DFT results

crystal, symmetry, theory, remark, result, experiment
RuNbO4, Pbcn, r²SCAN, -, net spin moment 0.00 μB/atom, -
LaVO4, I4_1/a, HSE06, -, calculated energy band gap 4.79 eV, "LaVO4 (monoclinic monazite, P21/c): band gap 3.5 eV (powder)"
HfRe2N6, I4_1/amd, r²SCAN+rVV10, -, D_calc 4.38 g/cm³; energy above the lowest-energy combination of other phases 359 meV atom⁻¹; E_coh 5.88 eV per atom, -
Rb2HgSe2, C2/m, "r²SCAN+rVV10, with faces that a learned potential relaxed and DFT didn't", -, formation energy of a 5 nm nanoparticle from MLIP-relaxed slabs (no DFT relaxation) -0.915 eV per atom, -
V5S8, C2/m, r²SCAN, the magnetic order is undecided, net spin moment 0.32 μB/atom, -
Li2MgHf2N4(0001) surface, R-3m, r²SCAN, -, ionization potential 2.24 eV, -
kappa-phase Hf9Mo4Ge, -, r²SCAN, -, net spin moment 0.00 μB/atom, -
CsMgBi, P4/nmm, HSE06, -, calculated energy band gap 1.02 eV, -
CuAu5In(10-2) surface, P2_1/m, r²SCAN, -, electron work function 4.77 eV, -
Ca2RuO4, Pbca, r²SCAN, -, surface oxygen vacancy formation energy 4.06 eV, -
D022-TiGa3, I4/mmm, r²SCAN, -, D_calc 6.91 g/cm³; E_coh 3.70 eV per atom; N(E_F) 0.328 per eV per atom, -
Y3Pt2Ge3, Cmcm, r²SCAN, -, net spin moment 0.00 μB/atom, -